{"formula": "Cs3AuO (caesium auride oxide)", "sg": "P6_3/mmc, No. 194", "experimental value": "volume 37.49 Å³/atom (diffraction)", "xc": "r2SCAN meta-GGA", "volume [Å³ per atom]": 37.8}
{"formula": "(311) cubic Laves phase ZrCo2 surface", "xc": "r2SCAN meta-GGA", "surface energy [J/m²]": 2.33}
{"formula": "Nb2O5 (niobia)", "sg": "C2, No. 5", "xc": "TASK", "calculated excess of the least direct gap over the band gap in TASK [eV]": 0.60}
{"formula": "Sb8Se3S9", "sg": "P-1", "xc": "r²SCAN+rVV10", "net moment [μB per atom]": 0.00}
{"formula": "Rb2HfTe3O12", "sg": "R-3m, No. 166", "xc": "r2SCAN meta-GGA", "energy of formation [eV per atom]": -1.78}
{"formula": "Sc2Co3Si5", "sg": "Ibam", "case": "(011) surface", "xc": "r2SCAN meta-GGA", "surface energy [J/m²]": 1.71}
{"formula": "delta-molybdenum mononitride", "sg": "P6_3mc, No. 186", "xc": "r2SCAN meta-GGA", "net moment [μB per atom]": 0.00}
{"formula": "two-layer pseudowollastonite (monocalcium silicate)", "xc": "r²SCAN0", "net moment [μB per atom]": 0.00}